Crystal  Symmetry  Method  Average volume per atom [Å³/atom]  experimental value
NbWTe4  No. 31  DFT-PBE  27.6  -
ThSiO4  I41/amd  SevenNet-0 (machine-learned potential)  13.7  volume = 13.45 Å³/atom (diffraction)
Mg4ZnO5  No. 139  rigid-ion Morse (force field)  9.4  -
AlGa2PAs2  No. 1  DFT-PBE  22.9  -
CdCl2-type CoCl2  -  rev-vdW-DF2  19.9  volume = 21.09 Å³/atom (diffraction)
AlIn5As4Sb2  No. 21  SevenNet-l3i5 (machine-learned potential)  30.7  -
In3AlAs2PSb  No. 38  DFT-PBE  28.7  -
Ga3BP4  No. 215  DFT-PBEsol  17.7  -
CdZn3Se2Te2  No. 35  PBE+D3(BJ)  27.1  -
Al2NP  No. 156  PET-OMat-S (machine-learned potential)  15.2  -
PdAuSn8  C222  DFT-PBEsol  24.1  -
MgZn4CdO6  No. 156  MACE-MPA-0 (machine-learned potential)  13.1  -